Simulation summary

formula  space group  system  theory  remark  result  measured
rhombohedral CuFeAs2O6  R3  -  HSE06  doubtful  max. atomic spin moment ms 3.908 Bohr magnetons  -
S  Pnnm  +3% biaxial strain in the (001) plane  rev-vdW-DF2  doubtful: the result may have an error that comes from the set-up or the analysis  effective mass of electrons 0.80 m₀  -
orthorhombic YLa2SbP  Pmc21  -  PET-MAD-S 1.6 (machine-learned potential)  -  volume 28.8 Å3/atom  -
orthorhombic Zn3PbSeTe3  Amm2  cell parameters taken from HgZn3SeTe3  r2SCAN  -  ⟨dNN⟩ 2.603 angstrom; avg. NN distance at the Pb site (4 neighbors) 2.939 angstrom  -
monoclinic C14H8N2  P21  external pressure of 3 GPa  PET-MAD-S 1.6+D3(BJ) (machine-learned potential)  -  softest optical mode frequency at q = 0 (negative if unstable) 27.43 cm^-1  -
hexagonal vanadium molybdenum chromium nitride V2MoCrN4  P-6m2  -  SevenNet-l3i5 (machine-learned potential)  without LO-TO splitting  highest phonon wavenumber at q = 0 (without LO–TO splitting) 809 cm^-1  -
orthorhombic Ga2SeTe2  Imm2  uniaxial ε_[100] = +2.25%, ε⊥ = 0  TASK  doubtful  effective mass of electrons 0.23 m₀  -
rock salt rubidium fluoride  -  -  HSE06@PBE  -  calculated bandgap energy 7.80 eV  band gap 10.3 eV
trigonal PdAu2In2 intermetallic  P-3m1  -  HSE03  -  calculated bandgap energy 0.00 eV  -
monoclinic titanium tantalum tungsten sulfide TiTa2WS8  P2/m  -  LDA  -  volume 17.4 Å3/atom  -
orthorhombic Fe2CoNi5 intermetallic  Pmmm  -2.4% uniaxial deformation along [001]  PBEsol  -  net magnetic moment μ 1.26 μ_B/atom  -
orthorhombic BiNiO3 (bismuth nickelate)  Imma  -  SevenNet-l3i5 (machine-learned potential)  doubtful: it relaxed to a cell whose proportions differ from the given one's by over 8%  Debye temperature from elastic constants 236.7 K  -
C4H5N3O2  P1  at 6 GPa  rVV10  -  calculated bandgap energy 1.52 eV  -
rhombohedral AlGa3BAs5  R3m  -  r2SCANh  -  calculated bandgap energy 0.78 eV  -
Ga5N4P  I-4m2  -  MACE-MPA-0 (machine-learned potential)  -  polycrystalline shear modulus in the Voigt-Reuss-Hill approximation 60.22 GPa; isotropic Young's modulus in the Voigt–Reuss–Hill (VRH) scheme 153.0 GPa; stiffness matrix element C11 202.4 GPa; stiffness matrix element C12 32.65 GPa; stiffness matrix element C13 88.16 GPa; stiffness matrix element C33 183.2 GPa  -
monoclinic Cu2SiSe3  Cc  -  mTASK  -  calculated lowest direct bandgap 1.368 eV  -
monoclinic Y2Si2O7 (yttrium pyrosilicate)  P21/m  shear strain of +6.75% between the [001] and [010] directions  r2SCAN  -  ⟨dNN⟩ 1.725 angstrom; shortest center-to-vertex distance in the O coordination polyhedron 1.606 angstrom; largest O–ligand distance in the first coordination shell 1.678 angstrom  -
NaGaS2  I-42d  -  r2SCAN  -  hole effective mass (harmonic mean over directions) 0.685 m₀; polycrystalline shear modulus in the Voigt-Reuss-Hill approximation 12.30 GPa; isotropic Young's modulus in the Voigt–Reuss–Hill (VRH) scheme 33.36 GPa; stiffness matrix element C11 83.00 GPa; stiffness matrix element C12 30.47 GPa  -
rhombohedral thallium indium fluoride TlInF6  R-3  cell parameters taken from BiInF6  r2SCAN  -  bulk modulus B 11 GPa  -
rhombohedral Al2NP  R3m  (10-10) biaxial strain, ε = +1.6%  r2SCAN+D3(BJ)  -  ΔE vs. the undeformed cell 6.246 meV atom⁻¹; avg. in-plane stress (+ = tension) 4.199 GPa  -
rhombohedral Sb2Se2Te  R-3m  -2% uniaxial deformation along [11-20]  HSE06+D3  -  average strain perpendicular to the loading direction 0.678 %  -
hexagonal tantalum rhenium sulfide Ta3ReS8  P-6m2  (0001) biaxial strain, ε = +1.5%  r2SCAN+D3(BJ)  -  (0001) out-of-plane strain -0.266 %  -
orthorhombic ordered Cd0.8Mg0.2S0.8Te0.2  Imm2  -  PBEsol  -  effective mass of electrons 0.12 m₀  -
tetragonal CHN  I4mm  at 1 GPa  HSE06+BSE  -  binding energy of the first direct exciton 4.113 eV; optical gap (lowest bright exciton) 5.325 eV; n at 589 nm including e–h interaction 1.662  -
monoclinic titanium tin platinum telluride TiSnPtTe6  Cm  -3.6% (010) biaxial strain, out-of-plane dimension fixed  rev-vdW-DF2  -  density of states within about 0.2 eV of the Fermi energy 0.379 states/eV per atom; ΔE vs. the undeformed cell 20.44 meV atom⁻¹; avg. in-plane stress (+ = tension) -3.667 GPa  -
tetragonal strontium ruthenium sulfide Sr2RuS4  I4/mmm  -  LDA  -  volume 21.5 Å3/atom  -
hexagonal magnesium zirconium telluride MgZrTe2  P63/mmc  -  SOGGA11  -  bulk modulus B 68 GPa  -
orthorhombic tungsten vanadium nitride W3VN4  Fmm2  -  PBEsol+DMFT  -  largest persistent d-electron local moment in the paramagnet 0.236 Bohr magnetons; largest instantaneous d-electron local moment 1.749 Bohr magnetons; effective mass enhancement 1.135  -
hexagonal titanium nickel germanide TiNiGe  P-6m2  cell parameters taken from TiIrGe  HSE06  doubtful  max. atomic spin moment ms 0.504 Bohr magnetons  -
orthorhombic Ir2Rh4Al3Sn3 intermetallic  Pmmm  -  HSE03+SOC  -  calculated bandgap energy 0.00 eV  -
trigonal barium zirconium palladium antimonide BaZrPd2Sb2  P-3m1  (0001) biaxial strain, ε = +3%  SCAN  -  density of states within about 0.2 eV of the Fermi energy 0.534 states/eV per atom  -
Cd8SeS3Te4  Pm  -  HSE06  -  volume 30.6 Å3/atom  -